HSE06@PBE run on HgCd₂S₂Se (Imm2) finished: calculated band-gap energy = 1.1 eV
optB88-vdW run on zinc-blende cadmium selenide finished: calculated band-gap energy = 0.5 eV; vs experiment: band gap 1.67 eV (zincblende)
AM05 run on GeC (R3m) finished: calculated band-gap energy = 1.9 eV
BLYP run on Ba₂SnPbO₆ (P4/mmm), at a pressure of 8 GPa finished: calculated band-gap energy = 0.0 eV
RPBE run on chalcopyrite CuAlS2 (I-42d) finished: calculated band-gap energy = 1.6 eV; vs experiment: band gap 3.45 eV
PBE run on ordered InSe₀.₁₂₅S₀.₁₂₅Te₀.₇₅ (Cmm2), uniaxially strained by +1.5% along [010] (remark: doubtful: the gap is so narrow that the bands may be crossed or inverted) finished: calculated band-gap energy = 0.0 eV
PBEsol run on Hf3SnO8 (P-1) finished: calculated band-gap energy = 3.8 eV
PBEsol run on thallium indium disulfide-II finished: calculated band-gap energy = 0.4 eV; vs experiment: TlInS2 (C2/c): band gap 2.2 eV (indirect)
HSE06 run on HfSSe (P3m1) finished: calculated band-gap energy = 1.3 eV
revTPSS run on CuCrO₂ (cuprous chromite) (R3̄m) (remark: not the ground state) finished: calculated band-gap energy = 1.2 eV; vs experiment: band gap 3.2 eV
vdW-DF2 run on Ti₈O₁₃ (R3̄) finished: calculated band-gap energy = 0.0 eV
vdW-DF-C09 run on Ge₂SbGaTe₅ (P3m1), under biaxial strain of +2% in the (0001) plane, other dimensions fixed finished: calculated band-gap energy = 0.0 eV
PBE run on ordered Cd₀.₅Hg₀.₅Ni₂O₄ (F4̄3m) finished: calculated band-gap energy = 0.0 eV
PBE+D3(BJ) run on As2P5Cl3 (Cm) finished: calculated band-gap energy = 0.0 eV
PBE run on ordered Hf₀.₂₅Zr₀.₅Ti₀.₂₅N (Pmm2), uniaxial ε_[100] = +1.5%, ε⊥ = 0 finished: calculated band-gap energy = 0.0 eV
HSE06@PBE run on monoclinic potassium hexabromostannate, (001)-plane biaxial strain: -1% finished: calculated band-gap energy = 2.8 eV
rev-vdW-DF2 run on HfVS₃Se, two-dimensional crystal finished: calculated band-gap energy = 0.0 eV
PBEsol run on NbH (niobium monohydride) (I4/mmm), (001)-plane biaxial strain: +1.5% finished: calculated band-gap energy = 0.0 eV
PBEsol run on AlNbO₄ (aluminium niobate) (P4̄m2), at a pressure of 20 GPa finished: calculated band-gap energy = 2.4 eV
HSE06@PBE run on rutile-type zirconium dioxide (P4₂/mnm) finished: calculated band-gap energy = 5.6 eV; vs experiment: ZrO2 (P21/c): band gap 5.5 eV
PBEsol run on FeCo₂Au₄ (R3̄m) finished: calculated band-gap energy = 0.0 eV
HSE06@PBE run on Na4AgCl5 (Immm) finished: calculated band-gap energy = 4.2 eV
PW91 run on TiO₂ (titania) (Fd3̄m), at a pressure of 4.5 GPa finished: calculated band-gap energy = 3.4 eV; vs experiment: TiO2 (TiO2(B)): band gap 3.0 eV (n-type)
GW (G0W0 from PBE) run on YInSc₂Al₂N₆ (C2), uniaxially strained by +1.6% along [010] finished: calculated band-gap energy = 2.7 eV